Benchmark for YBi2Cu2O4Se2 (I4/mmm)

Debye temperature. Calculations give 294 K with r2SCAN. In the lab it is 239 K (from the low-temperature heat capacity, on a polycrystal).

Volume. Calculations give 16.88 Å³/atom with r2SCAN and 16.56 Å³/atom with r²SCAN+rVV10. Experiment gives 16.58 Å³/atom (diffraction).